{"formula": "1T-germanium(II) iodide", "xc": "PBE0", "calculated minimum direct band gap [eV]": 3.62, "observed": "band gap 2.59 eV (optical measurement)"}
{"formula": "Ba2HgS5", "sg": "No. 62", "case": "after r2SCAN+rVV10 structural relaxation", "xc": "LC-ωPBE", "calculated minimum direct band gap [eV]": 7.73}